DFT results

CdO8V4Zn in No. 216
functional: LDA
lattice parameter along the a axis: 8.292 Å
density ρ: 5.935 g/cm3
mean nearest-neighbor separation: 1.949 Å

CoO4V in No. 65, biaxially strained by +1% in the (100) plane
functional: PBE
lattice parameter along the a axis: 6.210 Å
b-axis length: 6.382 Å
length of lattice vector c: 2.867 Å
density ρ: 5.082 g/cm3
mean nearest-neighbor separation: 1.891 Å
smallest first-neighbour distance of oxygen: 1.878 Å

Br3Cl3TiZr in No. 157, biaxially strained by +0.5% in the (0001) plane
functional: PBE+D3(BJ)
lattice parameter along the a axis: 6.545 Å
length of lattice vector c: 5.962 Å
density ρ: 3.643 g/cm3
strain perpendicular to the (0001) plane: -0.044 %

CNNaO in No. 160
functional: PBE
lattice parameter along the a axis: 3.682 Å
length of lattice vector c: 15.19 Å
density ρ: 1.816 g/cm3
mean nearest-neighbor separation: 1.522 Å
smallest first-neighbour distance of nitrogen: 1.194 Å
maximum distance from N to its first-shell neighbors: 1.194 Å
observed: a = 3.576, c = 15.1 Å, density = 1.937 g/cm³ (F5_1 type)

CdFe2O4 in I41/amd, +1% biaxial strain in the (001) plane
functional: PBEsol
lattice parameter along the a axis: 6.086 Å
length of lattice vector c: 8.809 Å
density ρ: 5.866 g/cm3
mean nearest-neighbor separation: 2.025 Å
smallest first-neighbour distance of iron: 2.004 Å
maximum distance from Fe to its first-shell neighbors: 2.057 Å
observed: unstrained CdFe2O4 (spinel, Fd-3m): density = 5.76 g/cm³ (X-ray density)

CrMoSe6 in No. 6, at 4.5 GPa
functional: rVV10
lattice parameter along the a axis: 5.551 Å
b-axis length: 6.796 Å
length of lattice vector c: 5.910 Å
density ρ: 5.298 g/cm3
mean nearest-neighbor separation: 2.245 Å
smallest first-neighbour distance of chromium: 2.153 Å

Sn4Ge3Si3 in R3m
functional: PBEsol
lattice parameter along the a axis: 4.188 Å
length of lattice vector c: 52.06 Å
density ρ: 4.895 g/cm3
mean nearest-neighbor separation: 2.527 Å
smallest first-neighbour distance of silicon: 2.350 Å
maximum distance from Si to its first-shell neighbors: 2.580 Å

AsGa4PSb2 in No. 6, -2.4% uniaxial deformation along [100]
functional: PBE
lattice parameter along the a axis: 5.753 Å
b-axis length: 4.219 Å
length of lattice vector c: 8.466 Å
density ρ: 5.077 g/cm3
mean nearest-neighbor separation: 2.482 Å
smallest first-neighbour distance of phosphorus: 2.389 Å

Ca3Hg2 in No. 127, biaxially strained by +1.5% in the (110) plane
functional: PBE
lattice parameter along the a axis: 8.550 Å
length of lattice vector c: 4.294 Å
density ρ: 5.519 g/cm3
mean nearest-neighbor separation: 3.259 Å
smallest first-neighbour distance of mercury: 3.227 Å
maximum distance from Hg to its first-shell neighbors: 3.424 Å
observed: unstrained Ca3Hg2 (U3Si2 type, P4/mbm): a = 8.476, c = 4.197 Å

CuK3MnO4 in No. 63
functional: PBE+U
lattice parameter along the a axis: 6.279 Å
b-axis length: 9.296 Å
length of lattice vector c: 11.06 Å

ZrTiO4 in P-4m2
functional: PBEsol
lattice parameter along the a axis: 3.483 Å
length of lattice vector c: 5.146 Å
density ρ: 5.403 g/cm3
mean nearest-neighbor separation: 1.986 Å
smallest first-neighbour distance of oxygen: 1.957 Å
maximum distance from O to its first-shell neighbors: 2.015 Å
observed: ZrTiO4 (orthorhombic, Pbcn): density = 5.15 g/cm³ (theoretical density from unit cell)

AlCu in R-3m
functional: PBEsol
lattice parameter along the a axis: 2.748 Å
length of lattice vector c: 12.21 Å
density ρ: 5.644 g/cm3
mean nearest-neighbor separation: 2.581 Å
smallest first-neighbour distance of aluminum: 2.581 Å
maximum distance from Al to its first-shell neighbors: 2.748 Å
observed: AlCu (η, C2/m): density = 5.31 g/cm³

IrMn2Pd in No. 12, biaxially strained by +1% in the (001) plane
functional: PBEsol
lattice parameter along the a axis: 8.675 Å
b-axis length: 2.789 Å
length of lattice vector c: 4.588 Å
density ρ: 12.48 g/cm3
mean nearest-neighbor separation: 2.617 Å
smallest first-neighbour distance of iridium: 2.605 Å

MnP-type palladium monogermanide in No. 62, -1% uniaxial deformation along [100]
functional: PBE
lattice parameter along the a axis: 5.776 Å
b-axis length: 3.619 Å
length of lattice vector c: 6.324 Å
density ρ: 8.997 g/cm3
mean nearest-neighbor separation: 2.512 Å
smallest first-neighbour distance of germanium: 2.512 Å
observed: PdGe (Pnma): a = 5.8, b = 3.5 Å (powder, X-ray diffraction, on the paper's own axes)

GaAl7N8 in Cm
functional: PBEsol
lattice parameter along the a axis: 20.77 Å
b-axis length: 3.122 Å
length of lattice vector c: 5.405 Å
density ρ: 3.638 g/cm3
mean nearest-neighbor separation: 1.894 Å
cell angle beta (conventional cell): 105.1 degrees

TlCoHfF7 in Cmcm
functional: PBE+U
lattice parameter along the a axis: 6.574 Å
b-axis length: 10.97 Å
length of lattice vector c: 8.269 Å

Co2Ni2PdPt in No. 156, -0.8% uniaxial deformation along [0001]
functional: PBEsol
lattice parameter along the a axis: 2.612 Å
length of lattice vector c: 12.32 Å
density ρ: 12.25 g/cm3
mean nearest-neighbor separation: 2.472 Å
smallest first-neighbour distance of platinum: 2.612 Å
maximum distance from Pt to its first-shell neighbors: 2.639 Å

AuAg12In3 in Pmmm, -0.8% uniaxial strain along [010]
functional: r²SCAN
lattice parameter along the a axis: 4.190 Å
b-axis length: 5.866 Å
length of lattice vector c: 11.77 Å
density ρ: 10.54 g/cm3
mean nearest-neighbor separation: 2.914 Å
smallest first-neighbour distance of silver: 2.889 Å

Sn3Si5 in Cm, at 8 GPa
functional: LDA
lattice parameter along the a axis: 14.72 Å
b-axis length: 3.932 Å
length of lattice vector c: 6.844 Å
density ρ: 4.667 g/cm3
mean nearest-neighbor separation: 2.381 Å
mean distance d_avg of the 4 nearest atoms from the Sn site: 2.558 Å

Fe3Co2 in C2/m
functional: PBE
lattice parameter along the a axis: 8.987 Å
b-axis length: 2.830 Å
length of lattice vector c: 6.348 Å
density ρ: 8.257 g/cm3
mean nearest-neighbor separation: 2.451 Å
cell angle beta (conventional cell): 134.7 degrees

Hf3TiO8 in C222, +1% biaxial strain in the (001) plane
functional: PBE
lattice parameter along the a axis: 5.643 Å
b-axis length: 10.50 Å
length of lattice vector c: 5.526 Å
density ρ: 7.214 g/cm3
mean nearest-neighbor separation: 2.019 Å
smallest first-neighbour distance of titanium: 1.975 Å

Sr2LaVO6 in I4/m
functional: PBE+U
lattice parameter along the a axis: 5.856 Å
length of lattice vector c: 8.518 Å

TaNb5C3N3 in Cm
functional: PBEsol
lattice parameter along the a axis: 16.18 Å
b-axis length: 3.120 Å
length of lattice vector c: 5.434 Å
density ρ: 9.293 g/cm3
mean nearest-neighbor separation: 2.183 Å
cell angle beta (conventional cell): 109.6 degrees

NbO5Ta in No. 65
functional: r²SCAN
lattice parameter along the a axis: 7.414 Å
b-axis length: 9.581 Å
length of lattice vector c: 7.415 Å
density ρ: 4.462 g/cm3
mean nearest-neighbor separation: 1.907 Å